Calculated properties

Mg2SnSe4 (Pnma) by HSE06 -> theoretical band gap 2.40 eV
LiSmSe2 (P3m1), temperature: 300, carriers: holes, doping: 19 by r²SCAN's bands with HSE06's correction to the gap (with spin-orbit coupling) (remark: 4f levels left out) -> theoretical band gap in the presence of spin-orbit coupling 2.67 eV
CaMg3CdB (P-3m1) by r2SCAN -> ρ 3.14 g/cm³, formation energy with respect to competing phases 150 meV/atom, cohesive energy of the solid 2.48 eV/atom, electronic density of states at the Fermi level N(EF) 0.38 per eV per atom
CaHf2N3 (P63/mmc) by PBEsol -> V/N 12.2 Å³ per atom
BeH2S2 (Fdd2) by r2SCAN -> ρ 1.76 g/cm³, formation energy with respect to competing phases 18 meV/atom, cohesive energy of the solid 3.45 eV/atom
LaW3O9 (P-3m1) by r2SCAN -> net magnetization 0.00 μB/atom
LiAgGe2Te3 (R3m) by r²SCAN+rVV10 -> V/N 25.0 Å³ per atom
Mn2Pd4InSn (R-3m) by r2SCAN -> formation energy per atom -0.55 eV/atom
CsLuS2 (R-3m) by r²SCAN, of the electrons alone, at long wavelengths -> optical anisotropy Δn 0.127, optical index n 2.182
cubic perovskite SrVO3 by r2SCAN -> V/N 11.3 Å³ per atom [experimental value: volume = 11.35 Å³/atom (diffraction)]
SbAsO4 (P21/m) by r2SCAN -> electronic dielectric constant 3.76, min ω_opt(Γ) 37 cm⁻¹, frequency of the highest optical mode at the Γ point (LO–TO splitting included) 941 cm⁻¹, mean polar phonon frequency 148 cm⁻¹
CaCuZnSi2 (I-4m2) by r²SCAN+rVV10 -> ρ 4.50 g/cm³, formation energy with respect to competing phases -22 meV/atom, cohesive energy of the solid 3.95 eV/atom, electronic density of states at the Fermi level N(EF) 0.20 per eV per atom